1. Sr6CaSn(BO3)6 (space group R-3), holes: HSE06+SOC (remark: The holes are so heavy that they may hop rather than move in bands, which the calculation assumes) Seebeck coefficient S at T = 300 K and doping concentration 1e+18 cm⁻³ 782 uV/K, Seebeck coefficient S at T = 300 K and doping concentration 1e+19 cm⁻³ 583 uV/K, Seebeck coefficient S at T = 300 K and doping concentration 1e+20 cm⁻³ 385 uV/K, Seebeck coefficient S at T = 300 K and doping concentration 1e+21 cm⁻³ 190 uV/K
2. Au5CaMg (space group I-4m2, tetragonal): PBEsol+SOC phonon cutoff energy 38 meV
3. Zr2SeS3 (space group Pmn21), at 300 K: r2SCAN+rVV10 frequency at 50% cumulative lattice thermal conductivity for 100 nm grains 63 cm-1, frequency at 90% cumulative lattice thermal conductivity for 100 nm grains 134 cm-1
4. Y3Cu3Sb4 (space group I-43d), at 300 K: r²SCAN lattice contribution to the thermal conductivity 2.5 W/m-K, isotope-pure lattice thermal conductivity (LTC) 2.5 W/m-K, κph with boundary scattering for 100 nm grains 1.9 W/m-K, thermal diffusivity of the lattice 1.4 mm²/s, volumetric specific heat at constant volume 1.82 MJ/(m³ K), heat-capacity-weighted anharmonic linewidth (% of frequency) 1.0; vs experiment: thermal conductivity = 3.8 W/(m K) (300 K, less the electrons' part)
5. barite-type CaO4S: r²SCAN shortest S–O distance 1.46 Å, shortest Ca–O distance 2.31 Å
6. GaIrS2Sn (space group Cm, monoclinic): r²SCAN (remark: signs depend on the cell's orientation) EO coefficient r51 1.37 pm/V, EO coefficient r13 1.30 pm/V, EO coefficient r42 1.17 pm/V, EO coefficient r33 0.61 pm/V
7. BaMoO3 (space group C2221, orthorhombic): r2SCAN+U Ba rms displacement from equilibrium along a, ⟨u_a²⟩^(1/2), at 298 K 0.092 Å, rms displacement u_rms of Ba along [010] at T = 298 K 0.093 Å, rms displacement of Ba along c at 298 K 0.179 Å, Mo rms displacement from equilibrium along a, ⟨u_a²⟩^(1/2), at 298 K 0.065 Å, rms displacement u_rms of Mo along [010] at T = 298 K 0.069 Å, rms displacement of Mo along c at 298 K 0.068 Å
8. Cl3O6Pr3W (space group P63/m, hexagonal): r²SCAN one-dimensional r.m.s. amplitude of vibration of praseodymium atoms at 298 K 0.072 Å, one-dimensional r.m.s. amplitude of vibration of tungsten atoms at 298 K 0.057 Å, one-dimensional r.m.s. amplitude of vibration of oxygen atoms at 298 K 0.078 Å, one-dimensional r.m.s. amplitude of vibration of chlorine atoms at 298 K 0.092 Å